Computed values

Experimentally, MgSiO3 (Pbca) has a band gap of 8.8 eV (enstatite, 300 K, normal-incidence specular reflectance). magnesium metasilicate orthopyroxene was studied in HSE06 hybrid DFT, where its calculated E_g^dir equals 6.77 eV.

beta-calcium tetrahydroborate (P4₂/m, tetragonal) was studied in HSE06 hybrid DFT, where its calculated E_g^dir equals 6.76 eV.

thortveitite-type dimagnesium diphosphate was studied in r2SCAN meta-GGA, where its calculated E_g^dir equals 6.58 eV.

In experiments on SrTiO3 (I4/mcm), the band gap is 3.2 eV (single crystal, 4.2 K, spectroscopic ellipsometry). tetragonal SrTiO3 (I4/mcm) was studied in HSE06 hybrid DFT, where its calculated E_g^dir equals 3.39 eV.

Within HSE06 hybrid DFT, tetragonal Tl₄OCl₂ (I-42m, tetragonal) is found to have a calculated E_g^dir of 1.62 eV.

monoclinic LiGeClF₂ (P2₁/m, monoclinic) was studied in HSE06 hybrid DFT, where its calculated E_g^dir equals 5.71 eV.

tetragonal KF₃ (I4/mcm, tetragonal) was studied in HSE06 hybrid DFT, where its calculated E_g^dir equals 4.82 eV and its calculated density equals 2.41 g/cm³.

Within GGA-PBEsol, rhombohedral Co₂LiKO₄ (R-3m, rhombohedral) is found to have a calculated E_g^dir of 1.05 eV.

Within HSE06 hybrid DFT, rhombohedral rubidium germanium tribromide (R3c, rhombohedral) is found to have a calculated E_g^dir of 2.19 eV.

Experimentally, HgGa2Se4 (defect chalcopyrite, I-4) has a density of 6.18 g/cm³. Experimentally, HgGa2Se4 (thiogallate, I-4) has a smallest direct gap of 1.95 eV (300 K, optical). HgGa2Se4 (C2/m) was studied in HSE06+D3, where its calculated E_g^dir equals 0.95 eV, its calculated density equals 6.40 g/cm³ and its energy relative to the most stable decomposition products equals 94 meV atom⁻¹.

As measured, CdSnO3 (R-3) has a band gap of 3.07 eV (ilmenite). As measured, CdSnO3 (perovskite type, Pnma) has a density of 7.615 g/cm³ (X-ray cell volume). ilmenite cadmium metastannate was studied in HSE06 hybrid DFT, where its calculated E_g^dir equals 2.91 eV, its calculated density equals 7.14 g/cm³ and its energy relative to the most stable decomposition products equals 5 meV atom⁻¹.

tetragonal BiLiOI₂ (P4/nmm, tetragonal) was studied in HSE06 hybrid DFT, where its calculated E_g^dir equals 1.96 eV.

In the lab, Sr2SiS4 (monoclinic P21/m) shows a band gap of 4.35 eV (powder, diffuse reflectance). Within HSE06 hybrid DFT, monoclinic Sr₂SiS₄ (P2₁, monoclinic) is found to have a calculated E_g^dir of 4.30 eV.

monoclinic RhMgSeCl₃ (P2₁/m, monoclinic) was studied in HSE06 hybrid DFT, where its calculated E_g^dir equals 2.68 eV.

monoclinic Tl₂RbBS₃ (P2₁, monoclinic) was studied in r²SCAN+rVV10, where its calculated E_g^dir equals 2.45 eV.

Within GGA-PBEsol, monoclinic TaTiScO₆ (C2/m, monoclinic) is found to have a calculated E_g^dir of 2.54 eV and a calculated E_gap with SO coupling of 2.41 eV.

Within HSE06 hybrid DFT, Sr2HgMoO6 (C2/m) is found to have a calculated E_g^dir of 2.94 eV.

trigonal Ga₂LiKSb₂ (P3m1, trigonal) was studied in HSE06 hybrid DFT, where its calculated E_g^dir equals 0.90 eV.

tetragonal AlCuGeSe₄ (I-4, tetragonal) was studied in HSE06 hybrid DFT, where its calculated E_g^dir equals 2.13 eV.

rhombohedral Sb2Te3 (R-3m) was studied in HSE06 hybrid DFT, where its calculated E_g^dir equals 0.43 eV.

When PbClF (P4/nmm) is measured, the band gap is 5.2 eV (single crystal, reflection spectroscopy). Within HSE06 hybrid DFT, matlockite (lead chloride fluoride) is found to have a calculated E_g^dir of 4.62 eV.

Within HSE06 hybrid DFT, K2SrTa2O7 (I4/mmm) is found to have a calculated E_g^dir of 4.10 eV.

cubic BaLiCl₃ (Pm-3m, cubic) was studied in r²SCAN+rVV10, where its calculated E_g^dir equals 4.80 eV.

Within HSE06 hybrid DFT, In3P2SBr (Pmn21) is found to have a calculated E_g^dir of 1.82 eV.

TlLuS2 (R-3m) was studied in HSE06 hybrid DFT, where its calculated E_g^dir equals 3.24 eV.

Measurements on As2Te3 (C2/m) find a band gap of 1.0 eV (298 K). Within vdW-DF3-opt2, beta-As2Te3 (R-3m) is found to have a calculated E_g^dir of 0.08 eV.

cubic BiLi₂Na (Fm-3m, cubic) was studied in HSE06 hybrid DFT, where its calculated E_g^dir equals 1.06 eV.

Within HSE06 hybrid DFT, monoclinic PbSrB₈O₁₄ (Pm, monoclinic) is found to have a calculated E_g^dir of 6.82 eV and a calculated E_gap with SO coupling of 5.59 eV.

monoclinic HfSeS₂ (Pm, monoclinic) was studied in r²SCAN+D4, where its calculated E_g^dir equals 1.36 eV.

Within r²SCAN+rVV10, monoclinic uranyl metaborate (C2, monoclinic) is found to have a calculated E_g^dir of 2.77 eV.

Within HSE06 hybrid DFT, SrGaSbO (P63mc) is found to have a calculated E_g^dir of 2.03 eV.

Experimentally, ZnIn2Se4 (I-4) has a smallest direct gap of 1.82 eV (thiogallate, 300 K, optical). defect chalcopyrite zinc indium selenide was studied in HSE06 hybrid DFT, where its calculated E_g^dir equals 1.95 eV.